First-principles data

InF₃ (space group #167), substitutional Sn impurity at the In site (Sn_In), x_Sn = 12.5%
functional: DFT-r2SCAN
unit-cell edge length a: 5.328 Å
lattice constant c: 14.65 Å
avg. dopant–NN distance (6 neighbors): 2.073 Å
per-atom volume change ΔV/V_0: 1.520 %

SnF₄ (space group #139), ultrathin sheet, 1-layer
functional: PBE+D3(BJ)
EA: 6.77 eV

GaInSe₂ (space group #160), ultrathin sheet, 4-layer stack
functional: PBE0@PBE
calculated energy gap: 1.85 eV

Pb₅SSe₄ (space group #71)
functional: DFT-PBE
unit-cell edge length a: 4.365 Å
b: 6.182 Å
lattice constant c: 21.84 Å
D_calc: 7.800 g/cm3
average nearest-neighbour interatomic distance: 3.069 Å
shortest nearest-neighbor distance: 3.022 Å

corundum-type Ga₂O₃, (101̄1)-oriented surface, film thickness 6.2 Å
functional: HSE06@PBE
calculated energy gap: 4.45 eV
experiment: bulk Ga2O3 (α, corundum, R-3c): band gap 5.1 eV

GaInCdS₄ (space group #40)
functional: DFT-PBEsol
conduction-band effective mass: 0.20 m_e

Pt₂Sn₂S₇Se (space group #8)
functional: r²SCAN+D3(BJ)
conduction-band effective mass: 0.52 m_e

NbAlO₄ (space group #65), (010)-oriented surface, film thickness 9.7 Å
functional: DFT (LDA)
surface formation energy: 0.70 J m-2

L10 NiPd, (110)-oriented surface, film thickness 3.8 Å
functional: DFT-r2SCAN
remark: doubtful: it includes the strain energy of another functional's geometry
surface formation energy: 1.91 J m-2

VNbP₂ (space group #44), (010)-oriented surface, film thickness 9.9 Å
functional: PET-MAD-S 1.6 (machine-learned potential)
surface formation energy: 2.78 J m-2

WGe₂ (space group #139), neutral B at an interstitial site (Bᵢ), supercell of 27 atoms
functional: r²SCAN+rVV10
electronic DOS in a window of about ±0.4 eV centered on the Fermi energy: 0.246 states/eV per atom

Cu₂GeSe₄ (space group #121), (101)-oriented surface, film thickness 9.5 Å
functional: DFT (LDA)
electronic DOS in a window of about ±0.2 eV centered on the Fermi energy: 0.632 states/eV per atom

GeSiO₄ (space group #65), (010)-oriented surface, film thickness 9.2 Å
functional: rigid-ion Morse (force field)
surface formation energy: 1.95 J m-2

BiK₂SbO₆ (space group #123)
functional: DFT-PBE
average volume per atom: 14.5 Å^3/atom

PdHfSi, slab model of the (001) surface, thickness ~11 Å, Pb replacing the outermost Si atoms
functional: DFT-HSE06
remark: doubtful: this k-mesh is coarse for a metal
workfunction: 4.06 eV

GaN (space group R-3m), (11-20) surface, 7.9 Å film
functional: DFT (LDA)
remark: doubtful: it includes the strain energy of another functional's geometry
surface formation energy: 1.82 J m-2

SbNbS₄ (space group #156), substitutional Ti impurity at the Nb site (Ti_Nb), 1 out of 4
functional: PBE+D3(BJ)
unit-cell edge length a: 3.504 Å
lattice constant c: 11.68 Å
avg. dopant–NN distance (6 neighbors): 2.468 Å
per-atom volume change ΔV/V_0: -0.047 %

pyrite-type SiP₂ (space group #205), substitutional Sb impurity at the Si site (Sb_Si), 1 out of 8
functional: DFT-PBEsol
unit-cell edge length a: 5.774 Å
avg. dopant–NN distance (6 neighbors): 2.602 Å
per-atom volume change ΔV/V_0: 3.981 %

D0a Ni₃Ta, (100)-oriented surface, film thickness 4.3 Å
functional: DFT (LDA)
remark: doubtful
electronic DOS in a window of about ±0.2 eV centered on the Fermi energy: 0.766 states/eV per atom

H₂CrO₂ (space group #36)
functional: DFT-r2SCAN
remark: not the ground state
net magnetization: 0.80 μB per atom

PtTe (space group #166), (112̄0)-oriented surface, film thickness 5.9 Å
functional: DFT-PBE
workfunction: 4.56 eV

HgS (space group #186), (101̄0)-oriented surface, film thickness 10.8 Å
functional: CHGNet 0.3.0+D3(BJ) (machine-learned potential)
surface formation energy: 0.34 J m-2

Pt3SSe5 (space group P31m), sheet, 3 layers
functional: DFT-r2SCAN
remark: doubtful
ionization potential: 5.12 eV

RbO₃Br (space group #160), (112̄0)-oriented surface, film thickness 12.3 Å
functional: r²SCAN+D3(BJ)-ATM
ionization potential: 6.89 eV

TaC (space group #216), (110)-oriented surface, film thickness 8.5 Å
functional: PET-OMat-S (machine-learned potential)
surface formation energy: 2.04 J m-2
experiment: TaC (phase not stated): mean surface energy 1.29 J/m² (1373 K)

Al₃Ga₂P₂As₃ (space group #44)
functional: DFT-r2SCAN
m_h* (harmonic average over directions): 0.343 m_e

zinc-blende CuCl (space group F-43m), (110) surface, 16.9 Å film
functional: DFT-PBEsol
surface formation energy: -0.15 J m-2

B2 RhSc (space group #221), (110)-oriented surface, film thickness 9.0 Å
functional: DFT-r2SCAN
average nearest-neighbour interatomic distance: 2.712 Å
film thickness (nucleus to nucleus): 6.879 Å
shortest nearest-neighbor distance: 2.643 Å

AlGa₄P₅ (space group #119), (100)-oriented surface, film thickness 7.7 Å
functional: DFT-r2SCAN
EA: 4.19 eV

SnTiSe₄ (space group #74), (110)-oriented surface, film thickness 7.8 Å
functional: DFT-r2SCAN
calculated smallest direct gap: 0.447 eV

CdMgS₂ (space group #156), (112̄0)-oriented surface, film thickness 4.0 Å
functional: HSE06@PBE
ionization potential: 7.14 eV

spinel Ga₂CdO₄ (space group #227), neutral Cd vacancy defect (Vac_Cd), supercell of 28 atoms
functional: DFT-PBEsol
calculated largest E_g near the Fermi energy: 1.558 eV
calculated occupied-unoccupied gap: 0.000 eV
experiment: undoped Ga2CdO4 (Fd-3m): band gap 3.5 eV (powder, diffuse reflectance)